Computed values

With CHGNet 0.3.0 (machine-learned potential), we obtain for OsTaNa2O6 (space group R-3) a C44 of 45.68 GPa, a VRH Poisson's ratio of 0.309, a longitudinal sound speed in the polycrystalline material of 5.058 km/s, a shear sound speed (polycrystalline) of 2.661 km/s and a θ_D from elastic constants of 388.5 K.

With SevenNet-l3i5 (machine-learned potential), we obtain for AuCs2F4 (space group I4/mmm) a C44 of 6.14 GPa, a VRH Poisson's ratio of 0.361, a longitudinal sound speed in the polycrystalline material of 2.587 km/s, a shear sound speed (polycrystalline) of 1.207 km/s and a θ_D from elastic constants of 143.7 K.

Calculations on Pd6SnGeSi (space group P-6) with MACE-MPA-0 (machine-learned potential) yield a C44 of 58.22 GPa, a VRH Poisson's ratio of 0.373, a longitudinal sound speed in the polycrystalline material of 4.342 km/s, a shear sound speed (polycrystalline) of 1.955 km/s and a θ_D from elastic constants of 261.1 K.

With MACE-MPA-0 (machine-learned potential), we obtain for ordered Ba0.5Ca0.5SnO3 (space group P4/mmm) a C44 of 69.53 GPa.

With PBE, we obtain for GaNiAs (space group F-43m) a C44 of 33.92 GPa, a VRH Poisson's ratio of 0.368, a longitudinal sound speed in the polycrystalline material of 4.568 km/s, a shear sound speed (polycrystalline) of 2.087 km/s and a θ_D from elastic constants of 277.6 K.

Calculations on Bi-I with PBE yield a C44 of 6.15 GPa, a Drude plasma energy ħω_p averaged over directions of 2.197 eV, a Drude plasma frequency for light polarized in the basal plane of 2.355 eV, a VRH Poisson's ratio of 0.337, a longitudinal sound speed in the polycrystalline material of 2.163 km/s and a shear sound speed (polycrystalline) of 1.072 km/s. Measurements on Bi (R-3m) find a C44 of 11.5 GPa (at 290 K, by ultrasonic pulse echo overlap, on a single crystal), a Poisson's ratio of 0.33 (α-As type), a longitudinal speed of sound of 2200 m/s, or 2.2 km/s (polycrystal) and a transverse speed of sound of 1140 m/s (α-As type).

Calculations on B1 NbC with MS2 yield a C44 of 178.2 GPa, a VRH Poisson's ratio of 0.220, a longitudinal sound speed in the polycrystalline material of 8.829 km/s, a shear sound speed (polycrystalline) of 5.291 km/s and a θ_D from elastic constants of 781.3 K. When NbC (Fm-3m) is measured, the C44 is 150 GPa (rock salt, single crystal), the Poisson's ratio is 0.21 (fcc) and the Debye temperature is 742 K (from elastic constants, per gram-atom of alloy).

Calculations on YScAl2As4 (space group R-3m) with PET-OMAD-S (machine-learned potential) yield a C44 of 48.04 GPa.

With MACE-MPA-0 (machine-learned potential), we obtain for ordered In0.5Ga0.25Al0.25O (space group P-3m1) a C44 of 35.78 GPa, a VRH Poisson's ratio of 0.289, a longitudinal sound speed in the polycrystalline material of 5.903 km/s, a shear sound speed (polycrystalline) of 3.218 km/s and a θ_D from elastic constants of 454.8 K.

With PET-OMat-S (machine-learned potential), we obtain for Sn2Cu3Pd3 (space group R3m) a C44 of 18.05 GPa, a VRH Poisson's ratio of 0.433, a longitudinal sound speed in the polycrystalline material of 3.896 km/s, a shear sound speed (polycrystalline) of 1.338 km/s and a θ_D from elastic constants of 181.5 K.

With MACE-MPA-0 (machine-learned potential), we obtain for LuY3O6 (space group R3) a C44 of 67.57 GPa, a VRH Poisson's ratio of 0.301, a longitudinal sound speed in the polycrystalline material of 6.072 km/s, a shear sound speed (polycrystalline) of 3.239 km/s and a θ_D from elastic constants of 440.9 K.

With MACE-MPA-0 (machine-learned potential), we obtain for rutile SnO2 (space group P4_2/mnm) a C44 of 86.03 GPa and a VRH Poisson's ratio of 0.290. Experimentally, it has a C44 of 103 GPa (single crystal, ultrasonic pulse superposition) and a Poisson's ratio of 0.291 (polycrystal, 293 K).

With PET-MAD-S 1.6 (machine-learned potential), we obtain for ordered Mg0.4Cd0.4Hg0.2Se (space group R3m) a C44 of 13.97 GPa.

Calculations on ZnHgCdTe3 (space group P3m1) with Stillinger-Weber (force field) yield a C44 of 14.57 GPa, a VRH Poisson's ratio of 0.329, a longitudinal sound speed in the polycrystalline material of 3.262 km/s, a shear sound speed (polycrystalline) of 1.646 km/s and a θ_D from elastic constants of 173.3 K.

With PET-MAD-S 1.6 (machine-learned potential), we obtain for ScBi2Ag3Se6 (space group P-3m1) a C44 of 15.66 GPa, a VRH Poisson's ratio of 0.355, a longitudinal sound speed in the polycrystalline material of 3.450 km/s, a shear sound speed (polycrystalline) of 1.636 km/s and a θ_D from elastic constants of 190.2 K.

With PET-OMat-S (machine-learned potential), we obtain for ordered Sn0.2Si0.8C (space group R3m) a C44 of 132.1 GPa, a VRH Poisson's ratio of 0.170, a calculated Vickers hardness (empirical relation) of 22.75 GPa, a longitudinal sound speed in the polycrystalline material of 9.540 km/s, a shear sound speed (polycrystalline) of 6.014 km/s and a θ_D from elastic constants of 870.4 K.

Calculations on CdPbSeTe (space group P3m1) with PBE yield a C44 of -2.06 GPa.

With SevenNet-l3i5 (machine-learned potential), we obtain for ordered CdSe0.5Te0.5 (space group P3m1) a C44 of 10.65 GPa, a VRH Poisson's ratio of 0.354, a longitudinal sound speed in the polycrystalline material of 3.134 km/s, a shear sound speed (polycrystalline) of 1.490 km/s and a θ_D from elastic constants of 155.2 K.

With PET-MAD-S 1.6 (machine-learned potential), we obtain for Mg2Y (space group P6/mmm) a C44 of 17.13 GPa, a VRH Poisson's ratio of 0.230, a longitudinal sound speed in the polycrystalline material of 4.743 km/s, a shear sound speed (polycrystalline) of 2.810 km/s and a θ_D from elastic constants of 310.9 K.

Calculations on ordered MgS0.25Se0.5Te0.25 (space group P3m1) with MACE-MPA-0 (machine-learned potential) yield a C44 of 14.41 GPa, a VRH Poisson's ratio of 0.345, a longitudinal sound speed in the polycrystalline material of 4.649 km/s, a shear sound speed (polycrystalline) of 2.259 km/s and a θ_D from elastic constants of 249.2 K.

With PBE, we obtain for ordered Si0.5Ge0.5 (space group P6_3mc) (cell parameters taken from SiSn) a C44 of 31.99 GPa, a VRH Poisson's ratio of -0.118, a longitudinal sound speed in the polycrystalline material of 4.683 km/s, a shear sound speed (polycrystalline) of 3.482 km/s and a θ_D from elastic constants of 367.7 K.

With GFN1-xTB (tight binding), we obtain for ordered In0.75Ga0.25N (space group P3m1) a C44 of 26.64 GPa, a VRH Poisson's ratio of 0.326, a calculated Vickers hardness (empirical relation) of 4.858 GPa, a longitudinal sound speed in the polycrystalline material of 4.534 km/s, a shear sound speed (polycrystalline) of 2.306 km/s and a θ_D from elastic constants of 304.5 K.

Calculations on WSTe (space group P-6m2) with PBE+D3(BJ) yield a C44 of 26.97 GPa.

Calculations on ThCu2 (space group P6/mmm) with MACE-MPA-0 (machine-learned potential) yield a C44 of 31.30 GPa, a VRH Poisson's ratio of 0.359, a longitudinal sound speed in the polycrystalline material of 3.771 km/s, a shear sound speed (polycrystalline) of 1.770 km/s and a θ_D from elastic constants of 219.6 K.